Calculated properties

formula; space group; system; theory; remark; magnetization M [μ_B/atom]; expt.
VRuCoNi; Pmmm; at the lattice parameters of VRuCoPt; DFT (r2SCAN); doubtful; 0.4; -
Mg2MnCdSeTe3; Pm; -; DFT (LDA); not the ground state; 0.6; -
manganese aluminium boride MAB phase; -; uniaxial [001] strain of +2%, laterally clamped; DFT (r2SCAN); -; 0.2; -
Rh2Ni3; I4/mmm; -; WC; -; 0.4; -
BaFe2SnO6; P4/mmm; -; DFT (r2SCAN); -; 0.8; -
La4Ga3FeO12; P-1; -; hybrid DFT (HSE06); -; 0.2; -
TiCo2Al2; R3m; uniaxial [0001] strain of -3%, laterally clamped; DFT (PBEsol); -; 0.2; -
Co3Cu2In; C2/m; -; DFT (PBEsol); -; 0.7; -
Mn2Ni9Sb; P4/mmm; -; DFT (r2SCAN); -; 1.0; -
Pt3NiZn; Cmcm; antiferromagnetic order between adjacent (001) planes; optPBE-vdW; -; 0.0; -
Mn3ZnGe2; P6/mmm; at the lattice parameters of Mn3SnGe2; DFT (LDA); -; 0.9; -
TiVCr2N4; Pmmm; at a pressure of 4 GPa; hybrid DFT (HSE06); doubtful; 0.5; -
HfFe2; Fd-3m; ↑↑↓↓ spin order; r²SCAN+SOC; -; 0.0; HfFe2 (Fd-3m): saturation moment per atom 1.12 μB (4.2 K, saturation magnetization)
FeCo2B; Pnma; biaxially strained by -0.5% in the (100) plane; DFT (r2SCAN); -; 1.3; -
CaMnRuGe2; I-4m2; magnetic configuration: parallel; WC; -; 0.5; -
Cr2AgS4; Fd-3m; spin arrangement: tetrahedral; DFT (LDA); -; 0.0; -
CrPd3Rh5; Imm2; -; r²SCAN+rVV10; doubtful; 0.1; -
Mn4SiC2As; P-6m2; -; DFT (r2SCAN); not the ground state; 1.1; -
BaGdGe2; Cmcm; -; DFT (PBEsol); -; 1.9; -
FeRhPdMn; I-4m2; at a pressure of 9 GPa; PBEsol+SOC; -; 0.0; -
AuFeClBr3; P1; -; BLYP; -; 0.0; -
Co2PtNi4; Imm2; -; hybrid DFT (HSE06); -; 1.1; -
LuMn2Sn2; I4/mmm; biaxially strained by -1.5% in the (100) plane; DFT (PBEsol); not the ground state; 0.0; -
UGa; P-6m2; -; hybrid DFT (HSE06); doubtful; 1.1; -